Simulation summary

SrSiCl6 (#225) by hybrid DFT (HSE06) → calculated energy gap 4.08 eV
TiMo3 (#225), +3% (111) biaxial strain by r2SCAN+rVV10 → calculated energy gap 0.00 eV
GeCl3F3Si (#12), at a pressure of 3 GPa by LC-ωPBE → calculated energy gap 11.92 eV
BaGe7P12 (#148), +2% (0001) biaxial strain, out-of-plane dimension fixed by TASK → calculated energy gap 1.54 eV; vs lab value: unstrained BaGe7P12 (R-3): band gap 1.6 eV (powder, diffuse reflectance)